DFT results

Q: What does DFT-PBE give for the Al3As2Ga2P3(100) surface (space group Imm2, No. 44) (slab thickness = 4.0 Å)?
A: The ionisation energy is 5.7 eV.

Task: estimate the DFT-PBE result for the (010) surface of TaNbO5 (space group P21/m) (7.7 Å film).
Answer: ionisation energy 6.3 eV

Q: What does DFT (LDA) give for the CuPt-ordered In0.5Ga0.5Sb(11-20) surface (slab thickness = 4.5 Å)?
A: The ionisation energy is 4.9 eV.

Task: estimate the revPBE result for the SeZn(110) surface (slab thickness = 9.8 Å).
Answer: ionisation energy 5.5 eV
As measured, it has an ionisation energy of 6.82 eV ((110) face).

Task: estimate the DFT-PBE result for the rock-salt ClLi(001) surface (space group Fm-3m, No. 225) (slab thickness = 7.7 Å).
Answer: ionisation energy 7.0 eV

Task: estimate the rev-vdW-DF2 result for a sheet of Sb2OS2 (space group C2/m) (2 layers).
Answer: ionisation energy 5.4 eV

Q: What does SCAN give for a sheet of BiSbSe2Te?
A: The ionisation energy is 5.8 eV.

Q: What does WC give for the rock-salt FK(001) surface (slab thickness = 5.3 Å)?
A: The ionisation energy is 6.0 eV.
Measurements on FK (Fm-3m) find an ionisation energy of 10.44 eV (photoelectric threshold).

Q: What does DFT (LDA) give for a nanosheet of PSi (space group C2/m, No. 12) (1-layer)?
A: The ionisation energy is 6.0 eV.

Q: What does DFT-r2SCAN give for the (010) surface of SnSiO4 (space group Cmmm) (9.6 Å film)?
A: The ionisation energy is 7.3 eV.

Q: What does DFT-PBE give for the S2Sn(110) surface (space group I-42d, No. 122) (slab thickness = 15.2 Å)?
A: The ionisation energy is 6.6 eV.
When S2Sn (P-3m1) is measured, the ionisation energy is 6.44 eV (single crystal, 300 K, slight surface contamination, possible band bending, XPS).

Q: What does DFT-PBEsol give for the FNZr(001) surface (space group P2_1/c, No. 14) (slab thickness = 5.3 Å)?
A: The ionisation energy is 2.9 eV.

Task: estimate the DFT-PBEsol result for the CSi5(100) surface (space group Imm2, No. 44) (slab thickness = 3.5 Å).
Answer: ionisation energy 5.2 eV

Q: What does WC give for the Si(110) surface (H-capped slab of thickness 5.8 Å)?
A: The ionisation energy is 4.8 eV.

Task: estimate the PBE0@PBE result for the (0001) surface of α-Ga2O3 (space group R-3c) (4.5 Å film).
Answer: ionisation energy 7.9 eV

Q: What does DFT-PBEsol give for the rock-salt BaTe(110) surface (slab thickness = 9.8 Å)?
A: The ionisation energy is 4.1 eV.
In experiments on BaTe (cubic, Fm-3m), the ionisation energy is 4.8 eV (298 K, photoelectric threshold).

Q: What does DFT-PBEsol give for the cubic RuTe2(001) surface (slab thickness = 9.6 Å)?
A: The ionisation energy is 4.8 eV.

Q: What does LAK give for the PbS2Sn(10-10) surface (space group R-3m, No. 166) (slab thickness = 8.3 Å)?
A: The ionisation energy is 4.6 eV.

Task: estimate the PBEsol+D3(BJ) result for a (110) film of CdTe (about 12 Å thick, with S for the outermost Te).
Answer: ionisation energy 5.5 eV

Task: estimate the DFT (LDA) result for a nanosheet of MoS3SeW (space group Cm, No. 8) (1-layer) (remark: doubtful).
Answer: ionisation energy 6.1 eV

Task: estimate the r2SCAN+D3(BJ) result for a nanosheet of MoNbReS6 (space group Cm, No. 8) (1-layer).
Answer: ionisation energy 5.8 eV

Task: estimate the PBE+SOC result for a nanosheet of MoSeTe (space group P-3m1, No. 164) (2 layers thick).
Answer: ionisation energy 5.4 eV

Task: estimate the SCAN result for the (11-20) surface of Mg4TeSe3 (space group R3m) (6.5 Å film).
Answer: ionisation energy 5.9 eV

Q: What does PBE+D3(BJ) give for the (110) surface of zinc-blende CdS (space group F-43m) (8.4 Å film)?
A: The ionisation energy is 6.0 eV.
Measurements on CdS (phase not stated) find an ionisation energy of 6.7 eV (single crystal, (110) face, 1x1 surface).